## Pd9Al2In (space group Immm)
PET-MAD-S 1.6 (machine-learned potential) results
bulk modulus: 148 GPa

## Ca2ZnPAs (space group Cmc21)
DFT-PBEsol results
bulk modulus: 56 GPa

## Au2AlGaSSe3 (space group P1)
DFT-PBEsol results
bulk modulus: 48 GPa

## GaIn2Zr3 (space group P4/mmm)
PET-OMat-S (machine-learned potential) results
bulk modulus: 94 GPa

## ZrTiC2 (space group Pmmn)
PET-OMAD-S (machine-learned potential) results
bulk modulus: 229 GPa

## LiRhCa2N (space group P4/mmm)
DFT-HSE06 results
bulk modulus: 67 GPa

## YRbSSe (space group R3m)
PET-OMAD-S+D3(BJ) (machine-learned potential) results
bulk modulus: 47 GPa

## AuIrMoV (space group Pmmm)
DFT-PBEsol results
bulk modulus: 275 GPa

## Ti4WCo3 (space group P4/mmm)
EAM (force field) results
bulk modulus: 146 GPa

## AlIrTaLi (space group F-43m)
DFT (LDA) results
bulk modulus: 200 GPa

## PbRhHfLi (space group F-43m)
PET-MAD-S 1.6 (machine-learned potential) results
bulk modulus: 119 GPa

## Mo2IrZn (space group P4/mmm)
DFT-PBEsol results
bulk modulus: 259 GPa

## Cu8Al (space group I4/mmm)
DFT-PBEsol results
bulk modulus: 161 GPa

## VWS2Se2 (space group P-6m2)
rVV10 results
bulk modulus: 51 GPa

## CaHfIr2Al (space group I-4m2)
PET-OMat-S (machine-learned potential) results
bulk modulus: 119 GPa

## TaZr2Mg (space group Cmmm)
DFT-PBEsol results
bulk modulus: 87 GPa

## Al3Ga2P2N3 (space group R3m)
DFT-PBEsol results
bulk modulus: 123 GPa

## NiTiSrAs2 (space group I-4m2)
DFT-PBEsol results
bulk modulus: 72 GPa

## GaCd2LiS4 (space group I-42m)
PET-OMat-S (machine-learned potential) results
bulk modulus: 47 GPa

## GaNb2Hf2 (space group I4/mmm)
PET-OMat-S (machine-learned potential) results
bulk modulus: 125 GPa

## Pd3Pt4Si (space group I4/mmm)
DFT-PBEsol results
bulk modulus: 246 GPa

## Zn3AuMg2 (space group R-3m)
DFT-PBEsol results
bulk modulus: 89 GPa

## Ni2CuAuSn8 (space group I4/mmm)
PET-OMat-S (machine-learned potential) results
bulk modulus: 70 GPa

## GaAl3N2P2 (space group Cmm2)
DFT-HSE06 results
bulk modulus: 129 GPa

## BiSb3Te6 (space group Pm)
r²SCAN+D3(BJ) results
bulk modulus: 29 GPa
lab value: BiSb3Te6 (alloy, R-3m): bulk modulus 39 GPa (ultrasonic pulse-echo)

## Al3Cu2PdZr2Sc (space group Amm2)
PET-OMAD-S (machine-learned potential) results
bulk modulus: 114 GPa

## SnIrRuMg (space group F-43m)
DFT-PBEsol results
bulk modulus: 188 GPa

## Zn2Y (space group Imma)
DFT-HSE06 results
bulk modulus: 67 GPa

## Ga5P2Sb3 (space group Imm2)
DFT-PBEsol results
bulk modulus: 62 GPa

## SrAg2Cu (space group R3m)
DFT-PBEsol results
bulk modulus: 50 GPa

## NiPtHf2Ge2 (space group R3m)
MACE-MPA-0 (machine-learned potential) results
bulk modulus: 160 GPa

## NiRuMo2 (space group Pmmm)
DFT-PBEsol results
bulk modulus: 281 GPa